{"compound": "TlSc4Se3", "space_group": "P63/mmc, #194", "method": "r²SCAN", "net moment [μB per atom]": 0.00}
{"compound": "OsRh36Sn23", "space_group": "R3, #146", "method": "r²SCAN", "density [g/cm³]": 10.34, "energy above competing phases [meV/atom]": 108, "cohesive energy [eV/atom]": 4.95, "states at Fermi level [per eV per atom]": 0.33}
{"compound": "Hg2WO4", "space_group": "C2/c", "method": "r²SCAN", "density [g/cm³]": 9.39, "energy above competing phases [meV/atom]": -29, "cohesive energy [eV/atom]": 4.39}
{"compound": "TiMo4", "space_group": "I4/m, #87", "method": "r²SCAN", "bulk modulus [GPa]": 236}
{"compound": "manganese aluminate spinel", "experiment": "bulk modulus = 200 GPa (single crystal, Brillouin scattering)", "method": "r²SCAN", "bulk modulus [GPa]": 200}
{"compound": "Ce2Y2O7", "space_group": "Fd-3m", "method": "G₀W₀@r²SCAN (with r²SCAN's spin-orbit coupling added)", "computed least direct gap by G0W0 with spin-orbit coupling [eV]": 3.24, "computed excess of the least direct gap over the band gap by G0W0 with spin-orbit coupling [eV]": 0.16}
{"compound": "Nd5Ir3", "space_group": "P4/ncc, #130", "method": "r²SCAN", "remark": "4f levels left out", "computed band gap [eV]": 0.00}
{"compound": "CaTi2SnO6", "space_group": "Amm2, #38", "method": "r²SCAN", "volume [Å³ per atom]": 12.8}
{"compound": "InAlN2", "space_group": "Pmc21, #26", "method": "r²SCAN, without spin-orbit coupling, over all directions", "mean electron mass [electron masses]": 0.21}
{"compound": "ilmenite sodium niobate", "system": "(0001)-oriented surface", "method": "r²SCAN", "surface energy [J/m²]": 0.45}
{"compound": "zinc-blende BP", "space_group": "F-43m", "system": "Ru on B's site", "method": "r²SCAN, against HSE06's band edges", "defect's donor level, below the conduction-band bottom [eV]": 0.78, "defect's acceptor level, above the valence-band top [eV]": 1.71, "defect's deepest level, from the nearer band edge [eV]": 0.78}
{"compound": "Co3Al2Si3O12", "space_group": "Ia-3d", "system": "ion: Cu, by: interstitial, directions: 1", "method": "a search for hops corrected in HSE06 (with a learned potential, which alone relaxed some or all structures)", "migration barrier for interstitial Cu along the easiest path, by HSE06 [eV]": 1.22}
{"compound": "BaCuSeF", "space_group": "P4/nmm, #129", "system": "(100)-oriented surface", "method": "r²SCAN", "surface energy [J/m²]": 0.52}
{"compound": "Ca8Nb7SbO24(O2)4", "space_group": "P1, #1", "method": "r²SCAN", "shear modulus [GPa]": 38, "Young's modulus [GPa]": 101}
{"compound": "V2Te2O9", "space_group": "Fdd2, #43", "system": "Co-on-Te substitution", "method": "the study of a defect (r²SCAN, against HSE06's band edges)", "defect's formation energy in mid-gap, under the growth that favours it [eV]": 2.85}
{"compound": "Sc5TaN6", "space_group": "C2/m, #12", "system": "Co in an interstitial position", "method": "r²SCAN", "binding energy of one added Co atom [eV]": -6.07, "volume that one added Co atom takes up [Å³]": 15.3, "change of the cell's net moment with one Co atom added [μB]": 0.00}
{"compound": "orthorhombic Pt3Si", "system": "(011)-oriented surface", "method": "RPBE", "adsorption energy of H by RPBE [eV]": -0.41, "adsorption energy of OH by RPBE [eV]": -0.17, "adsorption energy of H less that of OH by RPBE [eV]": -0.23}
{"compound": "ZnNiAl4O8", "space_group": "F-43m, #216", "method": "r²SCAN+U", "net moment [μB per atom]": 0.00}
{"compound": "Ru4Ir3", "space_group": "P63/m, #176", "system": "(10-10)-oriented surface", "method": "r²SCAN", "surface energy [J/m²]": 3.37}
{"compound": "CdZn4Te5", "space_group": "P3m1, #156", "method": "DD-RSH-CAM with spin-orbit coupling", "computed excess of the least direct gap over the band gap by DD-RSH-CAM [eV]": 0.00}
{"compound": "MnV15Si8O56", "space_group": "R3, #146", "method": "r²SCAN", "shear modulus [GPa]": 50, "Young's modulus [GPa]": 122}
{"compound": "FeGa11Se30", "space_group": "P1, #1", "method": "r²SCAN+rVV10", "energy of formation [eV per atom]": -0.44}
{"compound": "NbRhP", "space_group": "Pnma, #62", "method": "r²SCAN+rVV10", "shear modulus [GPa]": 94, "Young's modulus [GPa]": 250}
{"compound": "CsSmCdTe3", "space_group": "Cmcm, #63", "experiment": "density = 5.689 g/cm³ (orthorhombic, X-ray density)", "method": "HSE06+D3", "density [g/cm³]": 6.05, "energy above competing phases [meV/atom]": -15}
{"compound": "CuAlGeTe4", "space_group": "I-4, #82", "system": "neutral missing Te atom", "method": "r²SCAN+rVV10", "change of the net moment by a vacancy [μB]": 0.00}
{"compound": "BaZn12", "space_group": "I4/mmm, #139", "system": "(110)-oriented surface", "method": "r²SCAN", "remark": "on the BaZn2 side of (110), O nearest to Ba, H to Zn", "barrier to splitting adsorbed H2O in r2SCAN [eV]": 0.70, "transition-state energy for splitting H2O in r2SCAN [eV]": -0.059}
{"compound": "La8GaAl7O24", "space_group": "R-3, #148", "method": "HSE06", "computed band gap [eV]": 5.57}
{"compound": "ZrMoCr", "space_group": "Imma, #74", "method": "r²SCAN", "largest atomic moment [μB]": 2.24, "magnetisation [T]": 0.00, "size of the spin polarisation at Fermi level [%]": 0.00, "lead of parallel spins over the best other order [meV per magnetic atom]": -143}
{"compound": "disilicon dinitride oxide (Si2ON2)", "space_group": "Cmc21, #36", "system": "C in an interstitial position", "method": "r²SCAN, against HSE06's band edges", "defect's donor level, below the conduction-band bottom [eV]": 5.13, "defect's acceptor level, above the valence-band top [eV]": 4.09, "defect's deepest level, from the nearer band edge [eV]": 2.52}
{"compound": "AgAl3As2Se2", "space_group": "P-4m2, #115", "method": "r²SCAN+rVV10", "density [g/cm³]": 4.38, "energy above competing phases [meV/atom]": 28, "cohesive energy [eV/atom]": 3.88}
{"compound": "copper germanide (Cu3Ge)", "space_group": "P63/mmc, #194", "system": "(10-10)-oriented surface", "method": "r²SCAN", "adsorption energy of H2O by r2SCAN [eV]": -0.34, "adsorption energy of NH3 by r2SCAN [eV]": -0.62, "adsorption energy of H2O less that of NH3 by r2SCAN [eV]": 0.276}
{"compound": "tetraphosphorus pentasulfide (P4S5)", "space_group": "P21/m, #11", "method": "r²SCAN+rVV10", "bulk modulus [GPa]": 14}